Task: estimate the LDA result for Cd4S2SeTe (Pm, #6).
Answer: energy of mixing from Cd4S3Te and Cd4Se3Te in the Pmm2 structure 0.159 meV/atom

Q: What does r2SCAN+rVV10 give for a sheet of Ga3S2Se (C2/m, #12) (1 ML)?
A: The electron affinity is 3.7 eV.

Task: estimate the PET-OMat-S (machine-learned potential) result for neutral Cu on the In site in CuInSe2 (P3m1, #156) (pure-element reservoirs, 36-atom supercell).
Answer: formation energy 0.4 eV

Q: What does HSE06@PBE give for a sheet of S3SeSn2 (Cm, #8) (2 monolayers) (remark: doubtful)?
A: The ionization energy is 6.6 eV.

Q: What does PBE give for a (0001) slab of CaMg2Sb2 (P-3m1, #164) (15.2 Å thick film)?
A: The ionization energy is 3.9 eV.

Task: estimate the PBE0+D3(BJ) result for Zr substituting for V in Na3VO4 (I-42m) (1 in 4).
Answer: calculated gap between filled and empty levels 0.000 eV, net spin moment of the cell 1 μB and largest spin moment on one atom 0.241 μB

When bulk AsGa2P (alloy, F-43m) is measured, the band gap is 2.0 eV (300 K).
Q: What does RPBE give for a (11-20) slab of CuPt-ordered AsGa2P (R3m, #160) (8.0 Å thick film)?
A: The calculated band gap is 1.3 eV.

Q: What does SevenNet-l3i5 (machine-learned potential) give for Bi2GaIn (P4_2/nmc, #137) (remark: without LO-TO splitting)?
A: The highest zone-center phonon is 114 cm⁻¹.

Q: What does WC give for a (11-20) slab of Ge2SiSn (P3m1, #156) (slab thickness 8.2 Å, H-passivated)?
A: The electron affinity is 3.2 eV.

Q: What does PBE give for a Sn atom occupying a Mg lattice site in Li2Mg (Cmcm, #63) (1 in every 12 substituted)?
A: The lattice constant a is 4.844 Å, the lattice constant b is 10.27 Å, the lattice constant c is 4.875 Å, the mean distance from the doped site to its 14 nearest neighbours is 3.099 Å and the change in volume per atom is -1.294 %.

Task: estimate the rSCAN result for As3Ga4In2P3 (Cm, #8) (remark: doubtful: it includes the strain energy of another functional's geometry).
Answer: energy of mixing from InGa2P3 and InGa2As3 in the Cm structure 5.900 meV/atom

Q: What does PBE give for As substituting for Se (site 2 of 2) in Pb3Se2Te (C2/m) (12.5% As)?
A: The calculated gap between filled and empty levels is 0.000 eV and the calculated widest gap near the Fermi level is 0.263 eV.

Task: estimate the r2SCAN result for a Sb atom occupying a Ta lattice site in CNTaTi (R3m, #160) (1 in every 7 substituted).
Answer: substitution energy 6.4 eV

Q: What does r2SCAN+D3(BJ) give for an In atom occupying a Si lattice site in Li2Si (R-3m, #166) (1 in every 8 substituted)?
A: The density of states within about 0.4 eV of the Fermi level is 0.177 states/eV per atom.

Q: What does MACE-MPA-0 (machine-learned potential) give for a sheet of W2Mo2Se6TeS?
A: The energy of mixing from WMoSe3Te and WMoSe3S as such sheets is -2.493 meV/atom.

Task: estimate the r2SCAN result for CrCsS2 (R-3m, #166).
Answer: lattice constant a 3.719 Å, lattice constant c 23.17 Å, density 4.471 g/cm³, mean distance to the nearest neighbour 2.706 Å and shortest distance between two atoms 2.477 Å